TeAsCl (space group P6_3mc, no. 186), +1.2% [1-100] uniaxial strain by HSE06+D3 -> calculated direct band gap 1.825 eV, ΔE vs. the undeformed cell 0.769 meV per atom, σ (uniaxial, tension positive) 0.824 GPa
Na3TeF (space group Pm-3m, no. 221), (001) in-plane biaxial strain of -2.4%, no out-of-plane cell relaxation by DFT-HSE06 (remark: without LO-TO splitting) -> top zone-centre optical mode 279 cm⁻¹
RbKBr2F2 (space group Cmcm, no. 63), +3% equibiaxial strain in (100) by HISS -> calculated direct band gap 4.011 eV
B-type Sc2O3 (space group C2/m) by r2SCAN+rVV10 -> calculated band gap Eg 4.04 eV [expt.: Sc2O3 (Ia-3): band gap = 6.3 eV]
KBrCl2 (space group R-3m) by PET-MAD-S 1.6 (machine-learned potential) -> Hill shear modulus 3.59 GPa, Hill-averaged Young's modulus 9.97 GPa, single-crystal elastic constant C11 19.43 GPa, single-crystal elastic constant C12 14.75 GPa, single-crystal elastic constant C13 7.73 GPa, single-crystal elastic constant C33 32.86 GPa
wurtzite ZnSe (space group P63mc) by optB88-vdW -> V/N 24.1 A^3/atom [expt.: volume = 22.39 Å³/atom (diffraction)]
AgAuCdGeTe4 (space group I-4) by PBEsol+D3(BJ) -> calculated band gap Eg 0.00 eV
calcium magnesium sulfide (Ca2MgS3) (space group P-3m1, no. 164) by DFT-r2SCAN -> calculated band gap Eg 2.97 eV
magnesite (MgCO3) (space group R-3c), +1.5% biaxial strain in the (0001) plane by DFT-PBEsol -> lattice constant a 4.718 Å, unit-cell parameter c 14.71 Å, density ρ 2.962 g/cm³, mean NN distance 1.460 Å, min. O–1NN distance 1.295 Å, longest center-to-vertex distance in the O coordination polyhedron 1.295 Å [expt.: unstrained MgCO3 (magnesite, R-3c): a = 4.633, c = 15.013 Å (single crystal, X-ray diffraction), density = 3.01 g/cm³ (from X-ray cell)]
ordered In0.5Ga0.5Te (space group I4/mcm, no. 140) by DFT-HSE06 -> V/N 30.7 A^3/atom
Nb-Mo compound Nb2Mo (space group I4/mmm, no. 139) by PET-OMAD-S (machine-learned potential) -> lowest optical phonon frequency at Γ (imaginary shown as negative) 171.4 cm⁻¹
yttrium titanium selenide (YTiSe) (space group P4/nmm, no. 129) by MACE-MPA-0 (machine-learned potential) -> single-crystal elastic constant C44 42.86 GPa, Poisson's ratio from the Hill-averaged bulk and shear moduli 0.257
Ta-Pt-Ag compound TaPt2Ag (space group I4/mmm, no. 139), in the unit cell of HfPt2Ag by LAK -> D(E) averaged from about 0.2 eV below to about 0.2 eV above EF 0.691 states/eV per atom, mean Fermi velocity ⟨vF⟩ 1.982 10⁵ m/s
barium silver gold oxide (Ba2AgAuO4) (space group C2/m, no. 12) by DFT-PBEsol -> lowest optical phonon frequency at Γ (imaginary shown as negative) 42.28 cm⁻¹
silver manganese oxide (AgMnO2) (space group C2/m, no. 12), -2% equibiaxial strain in (100) by DFT-HSE06 (remark: not the ground state) -> maximum spin magnetic moment on a single atom 3.493 μB, ΔE vs. the undeformed cell 7.074 meV per atom, ⟨σ∥⟩ (tension positive) -4.354 GPa
AgGa3As2Se2 (space group P-4m2, no. 115) by BLYP -> lowest optical phonon frequency at Γ (imaginary shown as negative) 35.54 cm⁻¹
GeSn2Te3 (space group P-3m1, no. 164) by DFT-PBEsol -> V/N 29.2 A^3/atom
In4BAs2PSb2 (space group Cm, no. 8) by r2SCAN+rVV10 -> ΔH_mix relative to In4BAs3Sb2 (Cm) and In4BP3Sb2 (Cm) 4.745 meV per atom
Sc3As2S (space group Immm, no. 71), P = 5 GPa by DFT-r2SCAN -> D(E) averaged from about 0.2 eV below to about 0.2 eV above EF 0.275 states/eV per atom
K5H4F (space group R-3m, no. 166), sheared by +2.4% between the [0001] and [11-20] axes by DFT-PBEsol (remark: without LO-TO splitting) -> top zone-centre optical mode 790 cm⁻¹
Cs2GeF2Cl4 (space group I4/mmm), at 1 GPa by DFT-r2SCAN -> volume change -6.851 %
silver rhodium copper silicide (AgRhCuSi) (space group F-43m, no. 216) by r2SCAN-L -> ΔHf -0.01 eV atom⁻¹
mercury gallium iodide (HgGaI4) (space group P-1, no. 2) by HSE06+D3(BJ) -> bulk modulus K 13 GPa
ScZnGaAl (space group Pmmm) by SevenNet-l3i5 (machine-learned potential) -> bulk modulus K 76 GPa
Ti2SbP (space group P63/mmc) by rSCAN -> D(E) averaged from about 0.2 eV below to about 0.2 eV above EF 0.352 states/eV per atom
Ta2W2Cu (space group I4/mmm) by EAM (force field) (remark: without LO-TO splitting) -> top zone-centre optical mode 201 cm⁻¹
Mg4ZnSe5 (space group R-3m) by AM05 -> calculated band gap Eg 0.95 eV
Cu2HgBr2I2 (space group P1) by HSE03+SOC -> calculated direct band gap 1.477 eV, mh* (harmonic average over directions) 0.583 mₑ
Be2CdZn2Se5 (space group R3m) by DFT-HSE06 -> calculated band gap Eg 2.43 eV
potassium sodium bismuth arsenide (K2Na4BiAs) (space group Pmm2, no. 25) by PET-MAD-S 1.6 (machine-learned potential) -> lowest optical phonon frequency at Γ (imaginary shown as negative) 48.34 cm⁻¹
silver platinum fluoride (Ag2PtF6) (space group R-3, no. 148), sheared by +2.25% between the [1-100] and [0001] axes by DFT-PBEsol -> ΔE vs. the undeformed cell 0.147 meV per atom, stress in shear 0.146 GPa
cobalt germanide (Co3Ge) (space group Pm-3m, no. 221) by DFT-PBEsol -> net spin moment 0.65 μB/atom